Calculated properties

crystal & space group & case & functional & remark & result & experimental value \\
\hline
CaCr₂Se₄ & P2/m, No. 10 & S incorporated on the Se sublattice (4-fold site), on 1 of 16 sublattice sites & hybrid DFT (HSE06) & - & calculated maximum gap around the Fermi energy 1.054 eV; calculated HOMO-LUMO gap 1.054 eV; net spin magnetisation per cell 24 μ_B; largest atomic spin magnetic moment 3.184 μ_B & - \\
LaCoC₂ & P4₁, No. 76 & Rh incorporated on the Co sublattice, 12.5% Rh-doped & r²SCANh+SOC & doubtful & calculated maximum gap around the Fermi energy 0.390 eV; calculated HOMO-LUMO gap 0.390 eV & - \\
sinoite (disilicon dinitride oxide) & - & Nb incorporated on the Si sublattice, on 1 of 16 sublattice sites & WC & - & calculated maximum gap around the Fermi energy 2.643 eV; calculated HOMO-LUMO gap 0.419 eV & - \\
MgSb₂F₈ & - & neutral F vacancy (site 1 of 3) in a sheet, supercell of 33 atoms & hybrid DFT (HSE06) & - & calculated maximum gap around the Fermi energy 2.766 eV; calculated HOMO-LUMO gap 2.378 eV; net spin magnetisation per cell 1 μ_B; largest atomic spin magnetic moment 0.171 μ_B & - \\
wolframite-type nickel molybdate & - & Ca incorporated on the Mo sublattice, 25% Ca-doped & B1WC & not the ground state & calculated maximum gap around the Fermi energy 1.419 eV; calculated HOMO-LUMO gap 1.419 eV; net spin magnetisation per cell 4 μ_B; largest atomic spin magnetic moment 0.936 μ_B & undoped NiMoO4 (P2/c): band gap = 1.7 eV (polycrystal, 295 K, optical reflectance edge) \\
InWO₄F & C2/m, No. 12 & neutral O vacancy (site 1 of 3), supercell of 42 atoms & hybrid DFT (HSE06) & - & calculated maximum gap around the Fermi energy 4.277 eV; calculated HOMO-LUMO gap 4.277 eV & - \\
AgBC4N4 & P-43m & Ti substituting for Ag, 1 in 4 & hybrid DFT (HSE06) & - & calculated maximum gap around the Fermi energy 3.107 eV; net spin magnetisation per cell 1 μ_B; largest atomic spin magnetic moment 0.955 μ_B & - \\
Ruddlesden-Popper Ba2SnO4 & I4/mmm & Ge substituting for O (next to 1 Sn), 1 in 20 & hybrid DFT (HSE06) & - & calculated maximum gap around the Fermi energy 1.687 eV; calculated HOMO-LUMO gap 1.687 eV; net spin magnetisation per cell 2 μ_B; largest atomic spin magnetic moment 0.724 μ_B & - \\
Al₂TiO₅ (aluminum titanate) & Cmc2₁, No. 36 & Si incorporated on the Al sublattice (site 1 of 2), on 1 of 12 sublattice sites & hybrid DFT (HSE06) & - & calculated maximum gap around the Fermi energy 3.743 eV; calculated HOMO-LUMO gap 1.048 eV; net spin magnetisation per cell 1 μ_B; largest atomic spin magnetic moment 0.839 μ_B & - \\
GaAl₅As₃Sb₃ & Pmm2, No. 25 & P incorporated on the Sb sublattice (site 3 of 3), on 1 of 6 sublattice sites & DD-RSH-CAM & - & calculated maximum gap around the Fermi energy 1.502 eV; calculated HOMO-LUMO gap 1.502 eV & - \\
Ag₂O₃ (silver(III) oxide) & Fdd2, No. 43 & Sc incorporated on the Ag sublattice, on 1 of 12 sublattice sites & SOGGA & - & calculated maximum gap around the Fermi energy 0.345 eV; calculated HOMO-LUMO gap 0.345 eV & - \\
alpha-calcium fluoride & - & Pd incorporated on the Ca sublattice, on 1 of 8 sublattice sites & B3LYP & doubtful & calculated maximum gap around the Fermi energy 3.869 eV & undoped CaF2 (Fm-3m): band gap = 11.92 eV \\
ZnN₆ & C2, No. 5 & F incorporated on the N sublattice (site 4 of 8), 2.78% F-doped & DSH & - & calculated maximum gap around the Fermi energy 5.818 eV; calculated HOMO-LUMO gap 5.818 eV; net spin magnetisation per cell 2 μ_B; largest atomic spin magnetic moment 0.622 μ_B & - \\
gamma-silicon nitride & - & - & DFT-PBEsol & - & calculated maximum gap around the Fermi energy 3.289 eV; calculated HOMO-LUMO gap 3.289 eV & band gap = 4.8 eV (c (cubic)) \\
M-yttrium tantalate & - & Au incorporated on the Ta sublattice, on 1 of 4 sublattice sites & DFT-PBEsol & - & calculated maximum gap around the Fermi energy 1.805 eV; calculated HOMO-LUMO gap 1.452 eV & undoped YTaO4 (C2/c): band gap = 5.0 eV (transmittance) \\
weissbergite (TlSbS2) & P-1 & Te substituting for S (site 4 of 4), 1 in 16 & hybrid DFT (HSE06) & - & calculated maximum gap around the Fermi energy 1.399 eV; calculated HOMO-LUMO gap 1.399 eV & undoped TlSbS2 (P-1): band gap = 1.56 eV (300 K, indirect, reflectivity) \\
Ga₆Al₉As₂P₁₀Sb₃ & C2, No. 5 & small pair separation & r²SCAN50 & - & calculated maximum gap around the Fermi energy 3.439 eV; calculated HOMO-LUMO gap 3.439 eV & - \\
NaCaClBr₂ & Cmcm, No. 63 & - & WC & - & calculated maximum gap around the Fermi energy 4.115 eV; calculated HOMO-LUMO gap 4.115 eV & - \\
AgSbS₂ (silver antimony sulfide) & P1̄, No. 2 & - & TM & - & calculated maximum gap around the Fermi energy 1.412 eV; calculated HOMO-LUMO gap 1.412 eV & AgSbS2 (phase not stated): band gap = 1.72 eV \\
rock-salt ZnO & Fm-3m & As substituting for Zn, 1 in 16 & hybrid DFT (HSE06) & - & calculated maximum gap around the Fermi energy 1.777 eV; calculated HOMO-LUMO gap 0.000 eV & undoped ZnO (P63mc): band gap = 3.2 eV (300 K) \\
AgNCO & P2₁/m, No. 11 & Sn incorporated on the N sublattice, on 1 of 8 sublattice sites & HSE06+D3(BJ) & - & calculated maximum gap around the Fermi energy 1.235 eV; calculated HOMO-LUMO gap 1.210 eV; net spin magnetisation per cell 1 μ_B; largest atomic spin magnetic moment 0.266 μ_B & - \\
ordered Cd₀.₈Zn₀.₂S₀.₈Te₀.₂ & Cm, No. 8 & neutral S vacancy (site 4 of 4), supercell of 30 atoms & AK13 & doubtful & calculated maximum gap around the Fermi energy 0.867 eV & - \\
YWN₃ & Pmc2₁, No. 26 & neutral N self-interstitial, supercell of 30 atoms & hybrid DFT (HSE06) & - & calculated maximum gap around the Fermi energy 1.709 eV; calculated HOMO-LUMO gap 1.709 eV; net spin magnetisation per cell 1 μ_B; largest atomic spin magnetic moment 0.258 μ_B & - \\
Lu₂TiSiO₇ & Cm, No. 8 & S incorporated on the O sublattice (site 3 of 5), on 1 of 21 sublattice sites & DFT-PBEsol & - & calculated maximum gap around the Fermi energy 3.030 eV; calculated HOMO-LUMO gap 3.030 eV & - \\